ScInN₂ (P4/nmm, tetragonal) was studied in PBEsol (remark: without LO-TO splitting), where its maximum zone-center phonon frequency (no LO-TO splitting) equals 586 1/cm.

Within PBE, Si₃NbN₄ (Pm-3m, cubic) (remark: without LO-TO splitting) is found to have a maximum zone-center phonon frequency (no LO-TO splitting) of 500 1/cm.

Within PBEsol, beta′-TiNi₂Al (remark: without LO-TO splitting) is found to have a maximum zone-center phonon frequency (no LO-TO splitting) of 328 1/cm.

rock-salt potassium chloride (Fm-3m, cubic) (under 4 GPa) was studied in PBEsol (remark: without LO-TO splitting), where its maximum zone-center phonon frequency (no LO-TO splitting) equals 193 1/cm. In experiments on KCl (Fm-3m) at ambient pressure, the highest zone-centre phonon is 145.4 cm⁻¹.

1T-palladium ditelluride ((0001) biaxial strain, ε = +2.4%) was studied in PBEsol (remark: without LO-TO splitting), where its maximum zone-center phonon frequency (no LO-TO splitting) equals 175 1/cm.

Li3Sb (Fm-3m) (-1.6% biaxial strain in the (001) plane) was studied in PBEsol (remark: without LO-TO splitting), where its maximum zone-center phonon frequency (no LO-TO splitting) equals 351 1/cm.

Within PET-MAD-S 1.6 (machine-learned potential), NiAs-type PtSb (P63/mmc) (remark: without LO-TO splitting) is found to have a maximum zone-center phonon frequency (no LO-TO splitting) of 169 1/cm.

Within PBEsol, delafossite ScCuO₂ (R-3m, rhombohedral) (under 5 GPa) (remark: without LO-TO splitting) is found to have a maximum zone-center phonon frequency (no LO-TO splitting) of 719 1/cm.

VTaCP (P-6m2, hexagonal) was studied in SevenNet-0 (machine-learned potential) (remark: without LO-TO splitting), where its maximum zone-center phonon frequency (no LO-TO splitting) equals 549 1/cm.

Within r²SCAN, Mg2Sb (Fm-3m) (remark: without LO-TO splitting) is found to have a maximum zone-center phonon frequency (no LO-TO splitting) of 183 1/cm.

IrSn₂ (Fm-3m, cubic) was studied in PET-OMAD-S (machine-learned potential) (remark: without LO-TO splitting), where its maximum zone-center phonon frequency (no LO-TO splitting) equals 153 1/cm.

Within PET-OMAD-S (machine-learned potential), Ga₃AlAs₄ (P-4m2, tetragonal) (remark: without LO-TO splitting) is found to have a maximum zone-center phonon frequency (no LO-TO splitting) of 368 1/cm.

Within PBEsol, ceria (cerium dioxide) ([111] axis strained uniaxially by -2%) (remark: without LO-TO splitting) is found to have a maximum zone-center phonon frequency (no LO-TO splitting) of 439 1/cm. As measured, unstrained CeO2 (cubic fluorite, Fm-3m) has a highest zone-centre phonon of 464 cm⁻¹ (ceramic, 300 K, Raman scattering).

CsCl-type TiRu (under 9 GPa) was studied in PBEsol (remark: without LO-TO splitting), where its maximum zone-center phonon frequency (no LO-TO splitting) equals 251 1/cm.

RhAl₃ (Pm-3m, cubic) was studied in PET-OMAD-S (machine-learned potential) (remark: without LO-TO splitting), where its maximum zone-center phonon frequency (no LO-TO splitting) equals 377 1/cm.

TiMoCu₂ (P-6m2, hexagonal) was studied in EAM (force field) (remark: doubtful: it relaxed to a cell whose proportions differ from the given one's by over 8%; without LO-TO splitting), where its maximum zone-center phonon frequency (no LO-TO splitting) equals 258 1/cm.

tetragonal BaO2 (I4/mmm) (-1.2% biaxial strain in the (001) plane) was studied in r²SCAN (remark: without LO-TO splitting), where its maximum zone-center phonon frequency (no LO-TO splitting) equals 907 1/cm. As measured, unstrained BaO2 (I4/mmm) has a highest zone-centre phonon of 843 cm⁻¹ (powder, Raman).

ScAl₂N₃ (I-4m2, tetragonal) was studied in PET-OMat-S (machine-learned potential) (remark: without LO-TO splitting), where its maximum zone-center phonon frequency (no LO-TO splitting) equals 728 1/cm.

Within PET-OMAD-S (machine-learned potential), AuCu3-type YPt₃ (remark: without LO-TO splitting) is found to have a maximum zone-center phonon frequency (no LO-TO splitting) of 200 1/cm.

Within PET-MAD-S 1.6 (machine-learned potential), beta′-MgAg ((001) biaxial strain, ε = +4.5%) (remark: without LO-TO splitting) is found to have a maximum zone-center phonon frequency (no LO-TO splitting) of 192 1/cm.

ScRh3B (Pm-3m) was studied in PET-OMAD-S (machine-learned potential) (remark: without LO-TO splitting), where its maximum zone-center phonon frequency (no LO-TO splitting) equals 588 1/cm.

Zn₃STe₂ (I-4m2, tetragonal) was studied in PBEsol (remark: without LO-TO splitting), where its maximum zone-center phonon frequency (no LO-TO splitting) equals 266 1/cm.

Within PBE, AlBP₂ (P-4m2, tetragonal) ((110) biaxial strain, ε = -1.5%) (remark: without LO-TO splitting) is found to have a maximum zone-center phonon frequency (no LO-TO splitting) of 666 1/cm.

GaAlP2 (P-4m2) was studied in PBEsol (remark: without LO-TO splitting), where its maximum zone-center phonon frequency (no LO-TO splitting) equals 434 1/cm.

Within PBE, cubic zinc sulphide (ε_biax = +2.4% in the (001) plane, all other strains zero) (remark: without LO-TO splitting) is found to have a maximum zone-center phonon frequency (no LO-TO splitting) of 243 1/cm. Experimentally, unstrained ZnS (F-43m) has a highest zone-centre phonon of 277 cm⁻¹ (Raman scattering at room temperature).

BaCu2O2 (I4/mmm) was studied in PBEsol (remark: without LO-TO splitting), where its maximum zone-center phonon frequency (no LO-TO splitting) equals 392 1/cm.

Within PBEsol, TiSiC₂ (R3m, rhombohedral) (remark: without LO-TO splitting) is found to have a maximum zone-center phonon frequency (no LO-TO splitting) of 755 1/cm.

fluorite-type CoSi2 (Fm-3m) was studied in PBEsol (remark: without LO-TO splitting), where its maximum zone-center phonon frequency (no LO-TO splitting) equals 343 1/cm.

TaVC (P3m1) was studied in PBEsol (remark: without LO-TO splitting), where its maximum zone-center phonon frequency (no LO-TO splitting) equals 670 1/cm.

Within PET-OMAD-S (machine-learned potential), CaAl2Si2-type BaMg2As2 (P-3m1) (remark: without LO-TO splitting) is found to have a maximum zone-center phonon frequency (no LO-TO splitting) of 257 1/cm.

Within r²SCAN, L12 Ag₃In (ε_biax = -1.5% in the (001) plane, all other strains zero) (remark: without LO-TO splitting) is found to have a maximum zone-center phonon frequency (no LO-TO splitting) of 161 1/cm.

LuBSe3 (R-3c) was studied in PET-OMAD-S (machine-learned potential) (remark: without LO-TO splitting), where its maximum zone-center phonon frequency (no LO-TO splitting) equals 728 1/cm.